{"formula": "theta-Al2O3", "measured": "volume = 9.37 Å³/atom (diffraction)", "xc": "rigid-ion Morse (force field)", "mean atomic volume [Å3/atom]": 8.9}
{"formula": "Y2NbVSe8", "sg": "I-4", "xc": "revTPSS", "mean atomic volume [Å3/atom]": 25.6}
{"formula": "AgInSe2", "sg": "P3m1", "measured": "AgInSe2 (I-42d): volume = 27.27 Å³/atom (diffraction)", "xc": "r²SCAN", "mean atomic volume [Å3/atom]": 28.4}
{"formula": "PbCdOCl2", "sg": "P2_1/c", "xc": "GGA-PBEsol", "mean atomic volume [Å3/atom]": 22.3}
{"formula": "TiPt5P", "sg": "P4/mmm", "xc": "GGA-PBEsol", "mean atomic volume [Å3/atom]": 15.0}
{"formula": "Cs2MgBr4", "sg": "I4/mmm", "xc": "MS1", "mean atomic volume [Å3/atom]": 38.2}
{"formula": "CaNiO3", "sg": "R-3c", "xc": "GGA-PBEsol", "mean atomic volume [Å3/atom]": 10.0}
{"formula": "Ba6GaSb2", "sg": "P-62m", "xc": "GGA-PBEsol", "mean atomic volume [Å3/atom]": 40.1}
{"formula": "Ni2Cu3Ag3Al2", "sg": "Pm", "xc": "WC", "mean atomic volume [Å3/atom]": 13.7}
{"formula": "Fe3CoPdNi3", "sg": "Pmm2", "xc": "GGA-PBEsol", "mean atomic volume [Å3/atom]": 11.3}
{"formula": "Na2LiBa3SbBi2", "sg": "Amm2", "xc": "BEEF-vdW", "mean atomic volume [Å3/atom]": 36.4}
{"formula": "TaAlCu4", "sg": "F-43m", "xc": "r²SCAN", "mean atomic volume [Å3/atom]": 13.1}